Computed values

crystal  symmetry  system  theory  remark  highest optical phonon frequency at Γ [cm⁻¹]  measured
tetragonal ScY$_2$MgN  P4/mmm  -  BLYP  without LO-TO splitting  387  -
cubic InAgC$_4$N$_4$  P$\bar{4}$3m  -  r2SCAN  without LO-TO splitting  2276  -
tetragonal RbCsGeCl$_4$  I4mm  +1% uniaxial strain along [110]  HSE06  without LO-TO splitting  211  -
tetragonal GaAgAu$_2$  I4/mmm  -  PBEsol  without LO-TO splitting  160  -
GeSnS2Se2  Pm  on the lattice of HfSnS2Se2  r²SCAN+rVV10  without LO-TO splitting  320  -
trigonal SnMo$_2$S$_2$Se$_4$  P3m1  -  r²SCAN+rVV10  without LO-TO splitting  388  -
trigonal Ga$_3$InTe$_3$S  P3m1  at 0.5 GPa  HSE06+D3  without LO-TO splitting  294  -
layered LiCoO2  R-3m  +2.4% uniaxial strain along [1-100]  PBEsol  without LO-TO splitting  578  unstrained LiCoO2 (R-3m): highest zone-centre phonon = 594 cm⁻¹ (powder, Raman mapping)
tetragonal Ni$_4$Nb  I4/m  -  r2SCAN  without LO-TO splitting  245  -
hexagonal PdMg$_5$  P$\bar{6}$2m  -  HSE06  without LO-TO splitting  301  -
tetragonal Co$_2$CaSi$_2$  I4/mmm  -2.4% biaxial strain in the (001) plane  HSE06  without LO-TO splitting  436  -
trigonal CaSr$_2$Se$_3$  P$\bar{3}$m1  -  PBEsol  without LO-TO splitting  229  -